{"compound": "Ba₃Al₂Sn₂", "space_group": "Immm, no. 71", "method": "MS2", "DOS within ~0.2 eV of E_F [states/eV per atom]": 0.353}
{"compound": "Mn₂Pd₃Ag₃", "space_group": "I4mm, no. 107", "system": "[001] axis strained by +1.5%, remaining dimensions unchanged", "method": "DFT (PBE)", "DOS within ~0.2 eV of E_F [states/eV per atom]": 0.347, "spin polarisation near the Fermi level [%]": -7.62, "largest local magnetic moment (spin contribution) [μ_B]": 4.034, "ΔE vs. the undeformed cell [meV per atom]": 1.376, "uniaxial stress σ (positive in tension) [GPa]": 2.262}
{"compound": "Y₂TlP₃", "space_group": "P-6m2, no. 187", "method": "PET-OMAD-S (machine-learned potential)", "average volume per atom [Å³ per atom]": 22.7}
{"compound": "NaLi5As2", "space_group": "P3m1", "method": "PET-OMat-S+D3(BJ) (machine-learned potential)", "average volume per atom [Å³ per atom]": 16.3}
{"compound": "Sc₂O₃", "space_group": "R-3, no. 148", "system": "external pressure of 4 GPa", "method": "rigid-ion Morse (force field)", "enthalpy with the R-3c phase taken as zero [meV per atom]": 112.5}
{"compound": "YGaAlN₃", "space_group": "P3m1, no. 156", "method": "r2SCAN meta-GGA", "direction-averaged optical dielectric constant": 5.930}
{"compound": "Cu2ZnSnS4", "space_group": "I-4", "method": "DFT (PBEsol)", "unit-cell edge length a [Å]": 5.376, "c-axis lattice parameter [Å]": 10.76, "density ρ [g/cc]": 4.692, "average nearest-neighbour interatomic distance [Å]": 2.302, "min. Cu–1NN distance [Å]": 2.274, "distance from copper to the furthest atom in its first coordination sphere [Å]": 2.276, "measured": "a = 5.436, c = 10.835 Å (powder XRD), density 4.547 g/cm³ (kesterite, powder, X-ray density, X-ray diffraction)"}
{"compound": "Pb₄SSe₃", "space_group": "P4/mmm, no. 123", "method": "DFT (PBE)", "average volume per atom [Å³ per atom]": 29.2}
{"compound": "HfGeSi₂Te₈", "space_group": "P3m1, no. 156", "method": "r2SCAN meta-GGA", "calculated VBM–CBM gap [eV]": 0.00}
{"compound": "Co₄PtGe", "space_group": "P-6m2, no. 187", "method": "DFT-LDA", "magnetic moment per atom [μB per atom]": 0.89}
{"compound": "PtNi₃SiGe₃", "space_group": "Pm, no. 6", "method": "SevenNet-l3i5 (machine-learned potential)", "E_f [eV per atom]": -0.41}
{"compound": "TaVSe₅", "space_group": "I4mm, no. 107", "system": "external pressure of 6 GPa", "method": "DFT-LDA", "DOS within ~0.2 eV of E_F [states/eV per atom]": 0.611}